Computed values

According to PBE, rhombohedral Al1 As1 In1 P1 in R3m has a calculated Eg^dir of 1.036 eV.
At the r2SCAN+D4 level, orthorhombic Al1 In1 Sb2 in Amm2 shows a density of states N(E) averaged over approximately EF ± 0.2 eV of 0.421 states/eV per atom.
At the PBE level, monoclinic Mg3 O4 Zn1 in Cm (remark: without LO-TO splitting) shows a highest-frequency Γ mode without LO–TO splitting of 531 1/cm.
At the PBE0@PBE level, SnGe7Se8 in Cm (+1.6% biaxial strain in the (001) plane) (remark: doubtful: the k-points may have missed a band edge, or a crossing of bands) shows a calculated E_gap of 2.24 eV.
At the TPSS level, tetragonal Mo1 S5 V1 in I4mm (P = 8 GPa) shows a calculated E_gap of 0.00 eV.
At the LDA level, monoclinic Fe1 Ru1 Se4 in P2/m shows a lowest ω_opt(Γ) (< 0 if imaginary) of 138.4 1/cm.
At the r2SCAN+rVV10 level, 1T-tantalum(IV) selenide (-4.5% (0001) biaxial strain) shows a volume per atom of 20.9 Å3/atom. Experiment gives unstrained TaSe2 (P63/mmc) a volume of 21.58 Å³/atom (diffraction).
According to PBEsol, tetragonal Co6 Nb1 Ta1 in P4/mmm has a unit-cell parameter a of 3.585 Å, a lattice parameter c of 7.170 Å, a density of 11.31 g/cm3, an average nearest-neighbor distance of 2.534 Å, a distance from niobium to the closest atom in its first coordination shell of 2.533 Å and a longest center-to-vertex distance in the Nb coordination polyhedron of 2.535 Å.
At the GW (G0W0@PBE) level, zinc-blende SiGe shows a calculated Eg^dir of 2.139 eV.
According to PET-MAD-S 1.6 (machine-learned potential), trigonal Al8 As3 P2 Sb3 in P3m1 (uniaxially strained by -2.4% along [0001]) has an E(ε) − E(0) of 5.701 meV atom⁻¹ and a uniaxial stress (+ tensile, − compressive) of -3.067 GPa.
At the GFN1-xTB (tight binding) level, hexagonal boron nitride (BN) in P-6m2 (+3% (0001) biaxial strain) (remark: doubtful) shows a directionally averaged hole effective mass (harmonic mean) of 1.985 m₀.
At the r2SCAN level, HfTiO4 in Pmc21 (+0.75% biaxial strain in the (100) plane) shows a longest center-to-vertex distance in the Hf coordination polyhedron of 2.142 Å and a strain perpendicular to the (100) plane of -0.323 %.
At the LDA level, TaRe2Mo2P5 in Amm2 (at 2.5 GPa) shows a volume per atom of 14.0 Å3/atom.
At the PBE level, rutile VO2 in P42/mnm shows a volume per atom of 10.0 Å3/atom. Experiment gives it a volume of 9.77 Å³/atom (diffraction).
According to PET-OMat-S (machine-learned potential), Ba2ZrTiO6 in P4/mmm (-4.5% biaxial strain in the (001) plane) has a volume per atom of 13.4 Å3/atom.
According to PBE, ZnSiO3 in C2/m has a directionally averaged hole effective mass (harmonic mean) of 1.453 m₀.
At the EAM (force field) level, monoclinic Al3 Cu1 Ti2 in Cm (+1.5% (010) biaxial strain) shows an E(ε) − E(0) of 1.807 meV atom⁻¹ and a half-trace of the in-plane stress tensor (compression negative) of 1.106 GPa.
At the PBE level, orthorhombic Ca2 O6 Ti1 Zr1 in Amm2 (remark: doubtful) shows a CBM effective mass of 1.02 m₀.
At the PBE level, Cr3Si-type V3Pt shows a volume per atom of 13.9 Å3/atom. When V3Pt (Pm-3n) is measured, the volume is 13.89 Å³/atom (diffraction).
At the PBE+U level, EuCo2C2 in I4/mcm shows a maximum atom-resolved spin moment of 6.690 μB.
At the PBE+D3(BJ) level, hexagonal Al1 B5 N6 in P-6m2 shows a unit-cell parameter a of 2.641 Å, a lattice parameter c of 20.30 Å, a density of 2.236 g/cm3 and an average nearest-neighbor distance of 1.525 Å.
At the PBEsol level, trigonal Br2 K1 Na1 in P-3m1 (lattice fixed to that of KAgBr2) shows a directionally averaged hole effective mass (harmonic mean) of 1.023 m₀.
At the MS2 level, cubic Al1 B1 Ti3 in Pm-3m (uniaxially strained by -2.4% along [110]) shows a density of states N(E) averaged over approximately EF ± 0.2 eV of 0.565 states/eV per atom.
At the MACE-MPA-0 (machine-learned potential) level, tetragonal Al1 Co1 La2 O6 in P4/mmm shows a volume per atom of 11.3 Å3/atom.
According to PET-OMat-S (machine-learned potential), monoclinic Hf2 Mo1 N6 Zr3 in Cm has a Voigt–Reuss–Hill shear modulus of 138.3 GPa, a Hill-averaged Young's modulus of 350.4 GPa, an isotropic Poisson ratio (VRH) of 0.266, an aggregate compressional wave velocity VP of 6.698 km/s, a polycrystalline transverse sound velocity of 3.780 km/s and a Debye temperature from elastic wave velocities of 553.2 K.
According to PBE, La5Sb3 in P63/mcm has a lowest ω_opt(Γ) (< 0 if imaginary) of 49.30 1/cm.
At the PET-OMat-S (machine-learned potential) level, monoclinic Al1 N8 Sc6 Y1 in C2/m shows a lowest ω_opt(Γ) (< 0 if imaginary) of -154.0 1/cm.
According to MS2, GeTeO4 in Cmmm (at 10 GPa) has a CBM effective mass of 0.79 m₀.
According to PBEsol, trigonal stannic oxide (SnO2) in P3_121 has a density of 5.070 g/cm3, an average nearest-neighbor distance of 1.957 Å, a unit-cell parameter a of 5.228 Å, a lattice parameter c of 6.257 Å and an average of the 4 shortest interatomic distances from the Sn site of 1.963 Å. When SnO2 (P42/mnm) is measured, the density is 7 g/cm³ (288 to 298 K).
According to PBE, tetragonal Br1 Cl1 Cs1 I1 Sn1 in P4/mmm (uniaxially strained by +2.4% along [100]) has a volume per atom of 43.2 Å3/atom.
According to PBE, SbFeO3 in R3c has a lowest ω_opt(Γ) (< 0 if imaginary) of 47.71 1/cm.
According to PBEsol, orthorhombic Nb1 O8 Ta2 Ti1 in Immm (P = 2 GPa) has a density of states N(E) averaged over approximately EF ± 0.4 eV of 0.517 states/eV per atom.